AlScIn2N4 [R-3m] was studied in DFT-LDA, where its volume equals 11 Å³ per atom.
gamma-TiAl [P4/mmm] was studied in MEAM (force field), where its volume equals 17 Å³ per atom.
rutile ZnF2 [P42/mnm] (at 6 GPa) was studied in PET-MAD-S 1.6 (machine-learned potential), where its volume equals 11 Å³ per atom. Experimentally, ZnF2 (P42/mnm) at ambient pressure has a volume of 11.56 Å³/atom (diffraction).
rutile SnO2 [P42/mnm] (-1.5% biaxial strain in the (001) plane) was studied in AM05, where its volume equals 12 Å³ per atom. In experiments on unstrained SnO2 (P42/mnm), the volume is 11.91 Å³/atom (diffraction).
Within GGA-PBEsol, PbSe2 [P42/mnm] is found to have a volume of 30 Å³ per atom.
MgZn2O3 [I4/mmm] was studied in DFT-LDA, where its volume equals 9 Å³ per atom.
rock-salt LaP (at 4 GPa) was studied in GGA-PBEsol, where its volume equals 25 Å³ per atom. Experimentally, LaP (Fm-3m) at ambient pressure has a volume of 27.34 Å³/atom (diffraction).
Within GGA-PBE, TiNb2 [P-3m1] is found to have a volume of 18 Å³ per atom.
PtTe [P-6m2] was studied in PET-OMat-S (machine-learned potential), where its volume equals 23 Å³ per atom. Measurements on PtTe (P63/mmc) find a volume of 19.93 Å³/atom (diffraction).
Within GGA-PBEsol, Ag2InGaTe4 [I-4] is found to have a volume of 31 Å³ per atom.
Within PET-OMat-S+D3(BJ) (machine-learned potential), anatase (TiO2) is found to have a volume of 11 Å³ per atom. Experiment gives TiO2 (I41/amd) a volume of 11.36 Å³/atom (diffraction).
Within DFT-LDA, Rb2SiF6 [Fm-3m] is found to have a volume of 14 Å³ per atom.
vacancy-ordered double perovskite Cs2SnCl6 [Fm-3m] (-1% biaxial strain in the (001) plane) was studied in r²SCAN, where its volume equals 31 Å³ per atom. Measurements on unstrained Cs2SnCl6 (Fm-3m) find a volume of 30.97 Å³/atom (diffraction).
zinc-blende ZnSe [F-43m] (at 1.5 GPa) was studied in GGA-PBE, where its volume equals 23 Å³ per atom. Experiment gives ZnSe (F-43m) at ambient pressure a volume of 22.76 Å³/atom (diffraction).
TaV2N3 [P-6m2] was studied in r²SCAN, where its volume equals 9 Å³ per atom.
GaAl2AsN4 [I-42m] was studied in AM05, where its volume equals 12 Å³ per atom.
Within GGA-PBEsol, Ba2NH [R-3m] (+1% biaxial strain in the (0001) plane) is found to have a volume of 24 Å³ per atom. In experiments on unstrained Ba2NH (R-3m), the volume is 23.97 Å³/atom (293 K, diffraction).
Within PW91, CsCl-type RuGa is found to have a volume of 14 Å³ per atom. Experiment gives RuGa (Pm-3m) a volume of 13.64 Å³/atom (diffraction).
Within RPBE, TaWGe4 [P4/mmm] is found to have a volume of 16 Å³ per atom.
Within GGA-PBEsol, cubic perovskite KTaO3 (-1.2% biaxial strain in the (001) plane) is found to have a volume of 12 Å³ per atom. In experiments on unstrained KTaO3 (Pm-3m), the volume is 12.69 Å³/atom (298 K, diffraction).
Within GGA-PBE, TiWAl2 [P4/mmm] is found to have a volume of 16 Å³ per atom.
Within vdW-DF, RuCoSi2 [P4/mmm] is found to have a volume of 12 Å³ per atom.
Within r²SCAN, TaW2Mo [F-43m] is found to have a volume of 16 Å³ per atom.
NbMo2 [P-3m1] was studied in r²SCAN, where its volume equals 16 Å³ per atom.